Simulation summary

Formula, Space group, System, Functional, Calculated electronic band gap [eV], experimental value
Ruddlesden-Popper strontium orthotitanate, #139, under +3.6% shear between [110] and [001], DFT-r2SCAN, 2.42, "unstrained Sr2TiO4 (I4/mmm): band gap 3.25 eV (powder, photoelectrochemical photocurrent spectrum)"
CaFNSr, #160, -, DFT-HSE06, 2.64, -
GaV, #63, -, DFT-HSE06, 0.00, "GaV (phase not stated): band gap 0 eV (a metal, no gap)"
PbSrTe₂, #166, constrained to the SrCaTe₂ lattice, DFT-HSE06, 2.12, -